vdW-DF-cx gives a (110) slab of tetragonal ZrHfO4 [I4_1/a] (film thickness 7.1 Å) a calculated lowest direct bandgap of 3.559 eV. PBE+D3(BJ) gives a (110) slab of AlSb (film thickness 13.1 Å) an IP of 4.7 eV. Experiment gives the (110) surface of AlSb (F-43m) an ionisation energy of 5.22 eV (single crystal, (110) face, 2e+17 carriers per cm³, 300 K, p-type, photoemission threshold). DFT (PBE) predicts that Nb_Zr (next to 3 Ge and 4 Si) in monoclinic Zr2SiGe [P2_1/m] (Nb doping level: 12.5%) has a lattice parameter a of 5.332 Å, a cell length b of 3.841 Å, a unit-cell parameter c of 7.037 Å, a mean dopant-site bond length (CN = 7) of 2.792 Å and an atomic volume change ΔΩ/Ω_0 of -1.626 %. DFT (PBE) gives PdAuSn8 [C222] a bulk modulus B_0 of 54 GPa. DFT (PBE) gives a (10-10) slab of anti-NiAs-type NbN (film thickness 5.1 Å) a near-Fermi-level density of states (DOS, window half-width ≈ 0.2 eV) of 0.752 states/eV per atom. vdW-DF-C09 gives neutral H_i in chalcopyrite GaCuS2 (32-atom supercell) (remark: doubtful: the moment doesn't fit the electron count, so bands are partly filled on this k-mesh) a net μ_spin per cell of 0.778 μB and a maximum atom-resolved spin moment of 0.184 μB. DFT (PBE) gives neutral v_In in rhombohedral ZnGaInO4 [R3m] (28-atom supercell) a net μ_spin per cell of 3 μB and a maximum atom-resolved spin moment of 0.305 μB. DFT-LDA gives tetragonal BiGa2Sb [P4mm] an atomic volume of 25 Å³/atom. HSE06@PBE predicts that a sheet of Ga2TeSe [P63mc] (2 layers) has a calculated VBM–CBM gap of 1.7 eV. Measurements on GaTe0.5Se0.5 (alloy, monoclinic, C2/m) find a band gap of 1.8 eV (nanostructure, photoluminescence). DFT (PBEsol) predicts that SrGa4 [I4/mmm] has a near-Fermi-level density of states (DOS, window half-width ≈ 0.2 eV) of 0.212 states/eV per atom. DFT (PBE) gives neutral v_Ti (next to 2 Pt and 6 Si) in monoclinic NiPt3Ti4Si8 [Pm] (32-atom supercell, elemental reference states) a defect formation enthalpy ΔH_f of 1.9 eV. DFT (PBE) gives the (110) surface of HfZrN2 [P4/mmm] (9.1 Å film) a surface energy of 1.5 J m⁻².